Simulation summary

formula, symmetry, case, theory, remark, result, experiment
Ti8CdCu3, C2/m, +1.2% strain applied along the [001] axis, PBEsol, -, calculated band gap 0.00 eV, -
Ni2CoCuIn2, P3m1, lattice parameters set to Ni2AgCuIn2 values, vdW-DF2, -, density of states within about 0.2 eV of the Fermi level 0.691 states/eV per atom; spin polarisation near the Fermi level -14.46 %; largest spin moment on one atom 0.763 μB, -
In7GaP2As6, Pmm2, "+2% biaxial strain in the (001) plane, other dimensions held", PET-OMat-S (machine-learned potential), -, "energy relative to the unstrained cell 7.671 meV/atom; mean in-plane stress, positive in tension 2.089 GPa", -
BaSr5O6, C2/m, -, HSE06, -, calculated smallest direct gap 4.447 eV, -
Sr2Ca2AsBiO, I4mm, "+3% biaxial strain in (110), no Poisson relaxation", r²SCAN, doubtful, extinction coefficient at 589 nm 0.312, -
Pd2TeSeO6, Cm, -1% strain applied along the [010] axis, rVV10, -, mean electron mass 1.00 electron masses, -
PtNiCu3Al5, P4mm, -, HSE06, -, volume 13.2 Å³ per atom, -
Na5CuN2, I4/mmm, -, vdW-DF3-opt1, -, density of states within about 0.2 eV of the Fermi level 0.411 states/eV per atom, -
Cd3Zn5S4Se4, P3m1, at 6 GPa, TASK, -, calculated smallest direct gap 2.340 eV, -
Ti2Ag3, I4/mmm, -, r²SCAN, -, net moment 0.45 μB per atom, -
ordered GaAs0.75Sb0.25, P-43m, -, PET-OMAD-S (machine-learned potential), -, Vickers hardness (empirical estimate) 5.350 GPa; longitudinal speed of sound in a polycrystal 4.464 km/s; transverse speed of sound in a polycrystal 2.565 km/s; elastic Debye temperature 293.6 K, -
Zn3WN4, I-42m, -, HSE12s, -, calculated band gap 3.46 eV, "Zn3WN4 (Pmn21): band gap = 4.0 eV (powder, diffuse reflectance)"